| Compound | Symmetry | lab value | Method | Volume [Å³ per atom] |
|---|---|---|---|---|
| HgAlS2 | C2 | - | r2SCAN+rVV10 | 23.6 |
| P2SeS2 | C2 | - | r2SCAN+rVV10 | 23.9 |
| Sn2P2Se6 | Pc | Sn2P2Se6 (P21/c): volume 25.25 Å³/atom (diffraction) | r2SCAN+rVV10 | 26.2 |
| Ca2MgP2 | Cmc21 | - | r2SCAN+rVV10 | 23.3 |
| AlSeCl | Pnma | - | r2SCAN+rVV10 | 25.7 |
| IrI3 | C2/m | - | r2SCAN+rVV10 | 32.8 |
| IrGa3 | P42/mnm | - | PBEsol | 17.4 |
| ZnNiO2 | Fd-3m | - | r2SCAN+U | 9.4 |
| MgGeP2 | I-42d | - | r2SCAN | 22.1 |
| BaThTe4 | P21 | - | r2SCAN+rVV10 | 33.6 |
| SbSeBr | Pnma | - | HSE06 | 32.0 |
| LuInGa2O6 | P31m | - | r2SCAN | 11.6 |
| RhReAs2Te2 | P-1 | - | r2SCAN+rVV10 | 20.2 |
| Cu2ZnGa | Pnma | - | r2SCAN | 12.8 |
| Pt3C2O2 | P-31m | - | r2SCAN+rVV10 | 15.2 |
| ThBeSi | P-6m2 | - | PBEsol | 18.6 |